DFT results

Within rev-vdW-DF2, NiAl₂ (P3̄m1) (under uniaxial strain of -2.4% in the [0001] direction) (remark: without LO-TO splitting) is found to have a top optical phonon of 370 cm⁻¹. When SnO2 (P42/mnm) is measured, the highest zone-centre phonon is 782 cm⁻¹ (rutile, single crystal, B2g, Raman active). tetragonal rutile SnO₂ was studied in rigid-ion Morse (force field) (remark: without LO-TO splitting), where its top optical phonon equals 857 cm⁻¹. ScGaMgO₄ (R3m) was studied in SevenNet-l3i5+D3(BJ) (machine-learned potential) (remark: without LO-TO splitting), where its top optical phonon equals 647 cm⁻¹. NbW₂HfSe₈ (Pmm2) was studied in GFN1-xTB (tight binding) (remark: doubtful: it relaxed to a cell whose proportions differ from the given one's by over 8%; without LO-TO splitting), where its top optical phonon equals 256 cm⁻¹. MoCo₃Si₈ (Cmmm) was studied in SevenNet-0 (machine-learned potential) (remark: doubtful: it relaxed to a cell whose proportions differ from the given one's by over 8%; without LO-TO splitting), where its top optical phonon equals 370 cm⁻¹. Within SevenNet-l3i5 (machine-learned potential), TiIrCoNi (Pmmm) (remark: without LO-TO splitting) is found to have a top optical phonon of 241 cm⁻¹. Within PET-OMat-S (machine-learned potential), Al₅P₄Bi (I4̄) (remark: without LO-TO splitting) is found to have a top optical phonon of 413 cm⁻¹. CsCl-type RuZr was studied in DFT (PBEsol) (remark: without LO-TO splitting), where its top optical phonon equals 192 cm⁻¹. Experimentally, unstrained GaAs (F-43m) has a highest zone-centre phonon of 269.1 cm⁻¹ (polycrystal, 295 K, micro-Raman). zinc-blende GaAs (F4̄3m) (biaxially strained by -3% in the (001) plane) was studied in DFT-LDA (remark: without LO-TO splitting), where its top optical phonon equals 282 cm⁻¹. AuZn2 (I4/mmm) (+1.5% uniaxial strain along [110]) was studied in DFT (PBEsol) (remark: without LO-TO splitting), where its top optical phonon equals 179 cm⁻¹. As measured, ScN (Fm-3m) has a highest zone-centre phonon of 340.7 cm⁻¹ (film, spectroscopic ellipsometry). Within MACE-MPA-0 (machine-learned potential), zinc-blende ScN (remark: without LO-TO splitting) is found to have a top optical phonon of 442 cm⁻¹. Within DFT (PBE), AuHg (P6₃/mmc) (remark: without LO-TO splitting) is found to have a top optical phonon of 157 cm⁻¹. When CuInO2 (R-3m) is measured, the highest zone-centre phonon is 678 cm⁻¹ (3-layer polytype, powder, Raman). delafossite CuInO2 (R-3m) was studied in DFT (PBE) (remark: without LO-TO splitting), where its top optical phonon equals 626 cm⁻¹. Within WC, Sn₂SSe (P4/mmm) (under uniaxial strain of +0.8% in the [100] direction) (remark: without LO-TO splitting) is found to have a top optical phonon of 100 cm⁻¹. Ti2N2O (Cmc21) was studied in MACE-MPA-0 (machine-learned potential) (remark: without LO-TO splitting), where its top optical phonon equals 743 cm⁻¹. Within PET-MAD-S 1.6 (machine-learned potential), Tl₃ClBr₂ (P6̄m2) (biaxially strained by +1.2% in the (0001) plane) (remark: without LO-TO splitting) is found to have a top optical phonon of 135 cm⁻¹. Within DFT (PBE), a sheet of Sb2SeTe2 (+2% biaxial strain in its plane) (remark: without LO-TO splitting) is found to have a top optical phonon of 169 cm⁻¹. 1T-PtSe₂ (in the PtS₂ lattice) was studied in rev-vdW-DF2 (remark: without LO-TO splitting), where its top optical phonon equals 232 cm⁻¹. Within revPBE, TiSiO4 (Cmmm) (remark: without LO-TO splitting) is found to have a top optical phonon of 821 cm⁻¹. Within MACE-MPA-0 (machine-learned potential), Zr5WN6 (C2/m) (remark: without LO-TO splitting) is found to have a top optical phonon of 467 cm⁻¹. Within PET-MAD-S 1.6 (machine-learned potential), Pt4Pd (R-3m) (remark: without LO-TO splitting) is found to have a top optical phonon of 191 cm⁻¹. AlBNAs (P6̄m2) was studied in PET-MAD-S 1.6+D3(BJ) (machine-learned potential) (remark: without LO-TO splitting), where its top optical phonon equals 950 cm⁻¹. A 2D sheet of ZrSSe was studied in GFN1-xTB (tight binding) (remark: without LO-TO splitting), where its top optical phonon equals 271 cm⁻¹. Within PET-MAD-S 1.6 (machine-learned potential), gamma-MoC (remark: without LO-TO splitting) is found to have a top optical phonon of 538 cm⁻¹. CdHgTe2 (P-4m2) (at 4 GPa) was studied in r2SCAN meta-GGA (remark: without LO-TO splitting), where its top optical phonon equals 168 cm⁻¹. Experimentally, InSe (gamma (layered), R3m) has a highest zone-centre phonon of 227 cm⁻¹ (Raman). Within PBE+D3(BJ), monoclinic InSe (C2/m) (remark: without LO-TO splitting) is found to have a top optical phonon of 213 cm⁻¹. Ga₂PAs (R3m) (in the In₂PAs lattice) was studied in PET-OMat-S (machine-learned potential) (remark: without LO-TO splitting), where its top optical phonon equals 255 cm⁻¹. MgCdSTe (R3m) (-1% biaxial strain in the (11-20) plane) was studied in DFT (PBE) (remark: without LO-TO splitting), where its top optical phonon equals 264 cm⁻¹. Within SevenNet-0 (machine-learned potential), a sheet of Cd2ZnCl6 (+2.4% biaxial strain in its plane) (remark: without LO-TO splitting) is found to have a top optical phonon of 202 cm⁻¹. As measured, BN (hexagonal, P63/mmc) has a highest zone-centre phonon of 1370 cm⁻¹ (Lorentz oscillator parameters from literature infrared data). BN (P6̄m2) was studied in r2SCAN+rVV10 (remark: without LO-TO splitting), where its top optical phonon equals 1367 cm⁻¹. Within PET-OMat-S (machine-learned potential), RuPtNi2Al8 (C2) (remark: without LO-TO splitting) is found to have a top optical phonon of 383 cm⁻¹. Measurements on InAs (P63mc) find a highest zone-centre phonon of 217.2 cm⁻¹ (nanostructure, 78 K, Raman scattering). wurtzite InAs (P6₃mc) was studied in GFN1-xTB (tight binding) (remark: without LO-TO splitting), where its top optical phonon equals 232 cm⁻¹.